Calculated properties

crystal	space group	experimental value	functional	volume [Å³/atom]
CaMg₂Ga₄	C2/c, no. 15	-	DFT (r2SCAN)	20.8
BaAu₁₁Ga	C2/m, no. 12	-	DFT (r2SCAN)	19.6
Hf2GeO6	C2/m	-	r2SCAN+U	10.6
TlAsO2	Cc	-	r2SCAN+rVV10	18.3
CsCuHfSe₃	Cmcm, no. 63	-	r2SCAN+rVV10	26.0
Lu₄GeSe₃	I4/mmm, no. 139	-	r2SCAN+rVV10	22.2
lithium niobate	Pnma, no. 62	LiNbO3 (R3c): volume = 10.62 Å³/atom (293 K, diffraction)	DFT (r2SCAN)	10.2
Sr₂Pt₇In₁₂	P-6, no. 174	-	DFT (r2SCAN)	21.7
RbCdGeAs₂	P-1, no. 2	volume = 27.30 Å³/atom (173 K, diffraction)	DFT (r2SCAN)	28.1
Hg₂₇SeS₂₆	F-43m, no. 216	-	HSEsol	25.1
Mn₃Pt₇	C2/m, no. 12	-	DFT (r2SCAN)	15.0
La₈Sc₇GaO₂₄	P-1, no. 2	-	hybrid DFT (HSE06)	13.1
BeZnGe2As4	I-42m	-	r2SCAN+rVV10	20.8
Tl₂Cu₂GeTe₄	Fmm2, no. 42	-	DFT (r2SCAN)	28.2
Cu2TiGa	Fm-3m	-	DFT (r2SCAN)	13.2
SrHf₄₄B₉₀	Cmmm, no. 65	-	DFT (r2SCAN)	9.9